DFT results

Formula; Space group; Case; Functional; Remark; Result; experiment
SnS2O8; C2/m, no. 12; at 1 gigapascals; evGW0@r2SCAN; -; calculated direct band gap 6.422 eV; -
Al2B3P4As; R3m, no. 160; -; DFT (PBEsol); -; calculated direct band gap 1.302 eV; -
CdZn2O3 (cadmium zinc oxide); P3m1, no. 156; +2.25% (10-10) biaxial strain, out-of-plane dimension fixed; hybrid DFT (HSE06); -; calculated direct band gap 1.157 eV; -
Ag4Cd2Sn2SOTe6; Cm, no. 8; -; hybrid DFT (HSE06); -; calculated direct band gap 0.228 eV; -
orpiment (As2S3); P21/c; +1% biaxial strain in the (010) plane; HSE06+D3(BJ); -; calculated direct band gap 3.042 eV; unstrained As2S3 (phase not stated): smallest direct gap = 2.9 eV (single crystal, 10 K, strong direct-transition edge, optical absorption)
fcc Xe; Fm-3m; -; PBEsol+D3+SOC; -; calculated direct band gap 5.564 eV; band gap = 9.3 eV (solid, 55 K)
CrCdO6I; P-31c, no. 163; ferromagnetic (0001) planes stacked antiferromagnetically; hybrid DFT (HSE06); -; "calculated direct band gap 3.140 eV; largest atomic spin magnetic moment 2.841 μB"; -
C22H14; P-1, no. 2; at 1 gigapascals; HSE06+D3; -; calculated direct band gap 1.113 eV; C22H14 (P-1) at ambient pressure: optical gap = 1.78 eV (10 K, reflectance and transmission)
BiInOS2; P4/nmm; -; PBEsol+D3; -; calculated direct band gap 1.348 eV; -
Ba2Sr4N3H3; C2/m, no. 12; +1.5% equibiaxial strain in (010); HSE03; -; "calculated direct band gap 2.411 eV; elastic strain energy 2.215 meV per atom; half-trace of the in-plane stress tensor (compression negative) 1.120 GPa"; -
CdCN2; R-3m, no. 166; -2.4% (0001) biaxial strain, out-of-plane dimension fixed; ωB97X; -; calculated direct band gap 8.561 eV; -
AgCN; R3m, no. 160; -; HSE06+D3; doubtful: it relaxed to a cell whose proportions differ from the given one's by over 8%; "calculated direct band gap 5.220 eV; hole conductivity effective mass (directional harmonic mean) 1.530 m₀; c11 10.56 GPa; c12 3.69 GPa; c13 7.42 GPa; c33 356.6 GPa"; -
LuSc2InN4 (lutetium scandium indium nitride); P2/m, no. 10; -; B3LYP; -; calculated direct band gap 2.282 eV; -
C5H8F4N2O; C2/c, no. 15; at 0.5 gigapascals; DD-RSH-CAM; -; calculated direct band gap 9.975 eV; -
monoclinic tetrathiafulvalene (C6H4S4); -; -; DD-r2SCANH; -; calculated direct band gap 3.104 eV; -
CsScH2P2O8; P21/c; -; AM05; -; calculated direct band gap 4.994 eV; -